Simulation summary

Crystal & Symmetry & System & observed & Method & Remark & Result \\
\hline
(010)-oriented ZrS2 surface & No. 14 & 12.7-Å-thick slab & - & vdW-DF-cx & doubtful: it includes the strain energy of another functional's geometry & surface energy per unit area 1.25 J/m^2 \\
(001)-oriented marcasite FeTe2 surface & No. 58 & 11.5-Å-thick slab & - & DFT (PBEsol) & doubtful & N(E) within ~0.2 eV of E_F 0.711 states/eV per atom \\
WGeSi & - & thin (110)-oriented layer, roughly 9 Å in thickness, outermost Ge sites occupied by C & - & DFT (PBE) & - & N(E) within ~0.2 eV of E_F 0.551 states/eV per atom \\
ZnSnO3 & No. 12 & - & ZnSnO3 (phase not stated): band gap 3.5 eV (1e+20 carriers per cm³) & hybrid DFT (HSE06) & - & theoretical largest E_g near the Fermi energy 3.169 eV; theoretical HOMO-LUMO gap 3.169 eV \\
(010)-oriented Cd2HgSeTe2 surface & No. 44 & 6.9-Å-thick slab & - & DFT-LDA & - & VBM depth below vacuum 5.37 eV \\
Zr3CN2 & P21/m & - & - & DFT (PBEsol) & - & V/N 12.1 Å³ per atom \\
Ge3N4 & No. 220 & neutral vacant N site (Va_N), 28-atom host supercell & - & DFT (PBEsol) & doubtful & total spin moment m_s of the cell 0.011 μB; maximum atom-resolved spin moment 0.001 μB \\
(100)-oriented VNbO4 surface & No. 44 & 5.9-Å-thick slab & - & DFT (PBEsol) & - & average distance from each atom to its closest neighbor 1.830 Å; slab thickness between the outermost nuclei 5.197 Å; separation of the closest pair of atoms 1.793 Å \\
Ti2FeCo & No. 123 & - & - & EAM (force field) & - & alloy formation enthalpy from the Pm-3m parent compounds TiFe and TiCo -10.03 meV/atom \\
AlInGa2O6 & R3 & Cd substituting for Al, 1 in 4 & - & DFT (PBEsol) & - & ΔE_sub 7.10 eV \\
RbPb2AsBr2 & No. 187 & - & - & DFT (r2SCAN) & - & ΔH_f -1.01 eV/atom \\
SrCdZnAs2 & P3m1 & - & - & DFT (PBEsol) & without LO-TO splitting & ω_max(Γ) 191 cm^-1 \\
MgCd3S2Se2 & Cm & - & - & DFT (PBEsol) & - & V/N 25.9 Å³ per atom \\
(11-20)-oriented Al2CTe surface & No. 160 & 5.4-Å-thick slab & - & r2SCAN+SOC & doubtful: it includes the strain energy of another functional's geometry & surface energy per unit area 0.74 J/m^2 \\
CdZn2O3 & No. 156 & neutral vacant Cd site (Va_Cd) (site 2 of 2), 36-atom host supercell, chemical potentials taken from the elemental phases & - & MACE-MPA-0+D3(BJ) (machine-learned potential) & - & E_f 3.94 eV \\
GeSi2N4 & No. 6 & C-for-N substitution (C_N) (site 4 of 8), 12.5% C-doped & - & DFT (PBEsol) & - & total spin moment m_s of the cell 1 μB; maximum atom-resolved spin moment 0.368 μB \\
cubic Laves phase HfCo2 & - & neutral vacant Co site (Va_Co), 24-atom host supercell & - & DFT (PBE) & - & N(E) within ~0.4 eV of E_F 1.277 states/eV per atom; spin polarisation near the Fermi level -31.65 %; total spin moment m_s of the cell 8.939 μB; maximum atom-resolved spin moment 0.781 μB \\
(001)-oriented CoPt surface & No. 51 & 9.1-Å-thick slab & - & DFT (PBEsol) & - & magnetic moment per atom 1.21 μ_B/atom \\
SnSi7 & P3m1 & As substituting for Sn, 1 in 4 & - & DFT (PBEsol) & - & a-axis length 3.903 Å; lattice parameter c 12.89 Å; mean dopant–neighbour distance over the 4 closest atoms 2.430 Å; relative variation of the volume per atom -1.413 % \\
Ag3Sb & No. 25 & neutral vacant Sb site (Va_Sb), antimony-rich, 32 atoms/cell & - & DFT (PBE) & - & E_f 0.26 eV \\
HfSSe & No. 10 & Zr-for-Hf substitution (Zr_Hf) (next to 4 S and 2 Se), -3% biaxial strain in the (100) plane ({0001} of the parent hexagonal lattice), 1 in 8 substituted & - & DFT-LDA & doubtful: it includes the strain energy of another functional's geometry & ΔE_sub 0.08 eV \\
CdSnO3 & No. 12 & - & - & SevenNet-l3i5 (machine-learned potential) & - & V/N 14.3 Å³ per atom \\
ScGaO3 & R3c & - & - & DFT-LDA & - & V/N 10.4 Å³ per atom \\
TaNbN & P3m1 & - & - & SevenNet-0 (machine-learned potential) & - & V/N 13.7 Å³ per atom \\
(11-20)-oriented InGaMgO4 surface & No. 160 & 8.4-Å-thick slab & - & DFT (r2SCAN) & doubtful: it includes the strain energy of another functional's geometry & surface energy per unit area 1.36 J/m^2 \\
(001)-oriented BaSnGe2 surface & No. 63 & 5.2-Å-thick slab & - & revPBE+D3(BJ) & - & surface energy per unit area 0.72 J/m^2 \\
LaPd2Sb2 & P4/nmm & - & - & DFT (PBEsol) & - & N(E) within ~0.2 eV of E_F 0.363 states/eV per atom \\
Ga4SbAs3 & No. 215 & - & - & DFT (PBEsol) & - & V/N 24.4 Å³ per atom \\
CaCl2 & No. 225 & neutral O interstitial defect (O_i), chlorine-rich, 24 atoms/cell & - & PBE+D3(BJ) & - & E_f 0.80 eV \\
PdSn4 & No. 68 & - & formation enthalpy -135 kJ/mol & BLYP & - & ΔH_f -0.05 eV/atom \\
(110)-oriented RuIrGaAl surface & No. 99 & 6.3-Å-thick slab & - & MS2 & - & theoretical E_gap 0.00 eV \\
GaSn & P63/mmc & (10-10) surface, 15.3 Å film & - & DFT-LDA & - & N(E) within ~0.2 eV of E_F 0.404 states/eV per atom \\